First-principles data

Formula	Space group	Case	Method	Remark	Computed Eg (direct) [eV]	expt.
orthorhombic CaSnTi2O6	No. 38	-	DFT-LDA	-	1.785	-
monoclinic LaLuSi2O7	No. 5	-	DFT (PBEsol)	-	4.648	-
Tl2Na2PBr	P4mm	on the lattice of Cs2Na2PBr	HSE06@PBE	-	1.067	-
rhombohedral KNa4AgSb2	No. 166	-	HSE03	-	1.425	-
As2Se3	-	freestanding sheet, on the lattice of As2S3	DFT (PBEsol)	-	1.414	-
trigonal ScGaAs2	No. 156	at 4 GPa	GW (G0W0@PBEsol)	-	1.609	-
tetragonal Ca4ZnO5	No. 139	+0.8% uniaxial strain along [001]	DFT (PBE)	-	2.541	-
MnPSe3	C2/m	on the lattice of MnPS3	hybrid DFT (HSE06)	doubtful: the step to a band edge, which was taken from another method's bands, may not hold here	1.707	unstrained MnPSe3 (R-3): band gap = 2.5 eV
orthorhombic GeTeO4	No. 65	-	HSE06@PBE	-	2.560	-
rhombohedral Zn5S3Se2	No. 160	-	PBE0	-	3.337	-
tetragonal RbCdScN2	No. 115	on the lattice of RbMgScN2	GW (G0W0@PBE)	-	2.095	-
ScInN2	P3m1	+1.5% biaxial strain in the (0001) plane, other dimensions held	GW (G0W0@PBE)	-	1.993	-
hexagonal SrTiO3	No. 194	+3.6% biaxial strain in the (0001) plane	hybrid DFT (HSE06)	-	2.982	unstrained SrTiO3 (perovskite, Pm-3m): smallest direct gap = 3.75 eV (ellipsometry)
trigonal MoSeTe	No. 164	-	DFT (PBE)	-	1.286	-
tetragonal HfTiO4	No. 109	+1.5% biaxial strain in the (001) plane	DFT-LDA	-	2.515	-
tetragonal ScTaO4	No. 115	-	DFT (PBE)	-	2.900	-
orthorhombic SnPbSi2O8	No. 44	on the lattice of SnGeSi2O8	HSE06@PBE	-	4.526	-
tetragonal Ba2SnTiO6	No. 123	started as P4/mmm	PBE+U	-	1.878	-
ScGa2AlN4	Pm	-	TPSS	-	2.560	-
AlSb	-	on the lattice of GaSb	DFT (PBE)	-	1.316	unstrained AlSb (zincblende, F-43m): smallest direct gap = 2.3 eV (0 K, at zone centre)
trigonal BeBr2	No. 152	-	GW (G0W0@PBE)	-	7.377	-
AlB3N4	Imm2	-	rev-vdW-DF2	-	2.819	-
trigonal Mo4Se5Te3	No. 156	-	PBE+D3(BJ)	-	0.905	-
marcasite FeS2	-	+1.6% uniaxial strain along [001]	DFT (r2SCAN)	-	1.695	-